Computed values

We ran r2SCAN+rVV10 on ZrIBr in P2_1/m, #11 and found that its density is 5.67 g/cm³, its energy above competing phases is 31 meV/atom and its cohesive energy is 4.22 eV/atom.
In experiments on Li2Sn5 (P4/mbm), the volume is 23.56 Å³/atom (diffraction). When Li2Sn5 in P4/mbm is calculated with GGA-PBE, the volume is 24.2 Å³/atom.
When LiIr2P2 in P3121 is calculated with r²SCAN, the volume is 16.9 Å³/atom.
We ran r2SCAN+rVV10 on Ho5O5Br3Cl2 in R-3m, #166 and found that its bulk modulus is 44 GPa.